rSCAN gives a nanosheet of GST124 (uniaxially strained by +1% along a shortest lattice vector) (remark: doubtful) a CBM depth below vacuum of 4.31 eV.
GGA-PBEsol gives GeSiCSn (Pmn21) (-3% uniaxial strain along [100]) a volume per atom of 16.5 A^3/atom.
GGA-PBEsol gives monoclinic O4 Ru1 Ta1 (P21/c) a formation energy per atom of -1.90 eV atom⁻¹.
RPBE gives tetragonal Nb1 O4 Ti1 (I-4m2) a DOS near E_F (about ±0.2 eV) of 0.543 states/eV per atom, a spin polarisation near the Fermi level of 69.98 % and a highest spin moment of any atom of 0.343 μB.
LDA gives rhombohedral Cd1 Pb1 Se1 Te1 (R3m) (remark: without LO-TO splitting) a highest phonon wavenumber at q = 0 (without LO–TO splitting) of 135 cm-1.
SevenNet-l3i5+D3(BJ) (machine-learned potential) gives monoclinic O8 Si3 Sn1 (C2) a volume per atom of 14.7 A^3/atom.
HSE06@PBE gives hexagonal B4 N3 P1 (P-6m2) a calculated minimum vertical band gap of 0.369 eV.
r²SCAN predicts that L12 LaSn3 (Pm-3m) has a volume per atom of 27.5 A^3/atom. As measured, it has a volume of 27.34 Å³/atom (diffraction).
HSE03 gives In5AlN6 (P31m) a calculated minimum vertical band gap of 0.966 eV.
GGA-PBE predicts that hexagonal Co1 Pd1 (P-6m2) (uniaxial [0001] strain of +1.5%) has a volume per atom of 13.5 A^3/atom.
PBE+D3(BJ) predicts that monoclinic Hf1 Mo1 S4 (Pm) has a DOS near E_F (about ±0.2 eV) of 0.544 states/eV per atom.
GGA-PBE predicts that elpasolite Cs2NaInF6 has a density of 4.612 g/cm^3, a mean NN distance of 2.370 Å, a lattice parameter along the a axis of 9.067 Å and an In-site bond length averaged over the 6 nearest neighbours of 2.125 Å. In experiments on it, the density is 4.87 g/cm³ (K2NaCrF6 type, X-ray density) and a = 8.905 Å (K2NaCrF6 type, Guinier powder X-ray diffraction).
WC gives monoclinic O6 Si2 Sn1 (C2) a formation energy per atom of -2.19 eV atom⁻¹.
GGA-PBEsol gives orthorhombic Ga1 In1 P2 (Pmn21) a hole effective mass (harmonic mean over directions) of 0.173 m0.
LDA gives Cu2InGaO4 (C2/m) (remark: doubtful) a hole effective mass (harmonic mean over directions) of 2.807 m0.
LDA gives monoclinic Os1 Sb1 Se1 (P21/c) (+2.4% (001) biaxial strain) a calculated minimum vertical band gap of 1.114 eV.
WC gives cubic hafnium nitride (Fm-3m) (same cell size and shape as InN) a DOS near E_F (about ±0.2 eV) of 0.339 states/eV per atom and an average Fermi velocity of 10.04 10⁵ m/s.
LDA predicts that monoclinic Ge1 O8 Si3 (C2) (uniaxial [001] strain of -2%) has a volume per atom of 12.7 A^3/atom.
GGA-PBEsol predicts that ZrO2 (Fm-3m) (on the lattice of CeO2) has a mean NN distance of 2.337 Å and a Zr-site bond length averaged over the 8 nearest neighbours of 2.337 Å.
LDA gives AgInSe2 (R3m) a formation energy per atom of -0.26 eV atom⁻¹. In the lab, AgInSe2 (I-42d) shows a formation enthalpy of -241.8 kJ/mol.
GGA-PBE gives trigonal calcium nitride fluoride (P-3m1) a volume per atom of 16.1 A^3/atom.
r²SCAN predicts that rhombohedral C5 Mo1 Ta4 (R-3m) has a lattice parameter along the a axis of 3.148 Å, a c lattice constant of 38.46 Å, a density of 13.28 g/cm^3 and a mean NN distance of 2.220 Å.
r²SCAN predicts that orthorhombic Ba2 In1 Se5 Y1 (Cmc21) (+1.5% (001) biaxial strain) has a hole effective mass (harmonic mean over directions) of 0.577 m0, an E_strained − E_unstrained of 2.451 meV/atom and an average in-plane normal stress (+ tensile, − compressive) of 0.903 GPa.
GGA-PBEsol gives tetragonal In1 Na1 S2 (I-42d) a volume per atom of 26.1 A^3/atom. Measurements on In1 Na1 S2 (R-3m) find a volume of 20.76 Å³/atom (diffraction).
PBE+D3(BJ) gives trigonal In4 S1 Se1 Te2 (P3m1) ((0001) in-plane biaxial strain of -4.5%, no out-of-plane cell relaxation) a hole effective mass (harmonic mean over directions) of 0.278 m0 and an average in-plane normal stress (+ tensile, − compressive) of -4.138 GPa.
PBE+D3(BJ) gives trigonal S1 Se3 W2 (P3m1) (uniaxial [1-100] strain of -1%) a volume per atom of 19.1 A^3/atom.
GGA-PBEsol predicts that h-scandium nitride (P63/mmc) has a bulk modulus B of 172 GPa. When ScN (Fm-3m) is measured, the bulk modulus is 221 GPa (powder, synchrotron XRD in a diamond anvil cell to 53.9 GPa).
HSE06@PBE gives a sheet of WSeTe a calculated minimum vertical band gap of 1.719 eV.
GGA-PBE gives a nanosheet of chromium diselenide (remark: not the ground state) a DOS near E_F (about ±0.2 eV) of 0.790 states/eV per atom, a spin polarisation near the Fermi level of 85.39 % and a highest spin moment of any atom of 2.523 μB.
PBE+D3(BJ) gives trigonal Bi2 Se1 Te1 (P3m1) a formation energy per atom of -0.26 eV atom⁻¹.
GGA-PBEsol predicts that monoclinic C5 Hf1 Nb2 Ta2 (Cm) (+1.6% (001) biaxial strain) has a DOS near E_F (about ±0.2 eV) of 0.323 states/eV per atom and an average in-plane normal stress (+ tensile, − compressive) of 10.49 GPa.
r²SCAN gives orthorhombic sodium manganese silicate (Pmn21) a highest spin moment of any atom of 4.490 μB.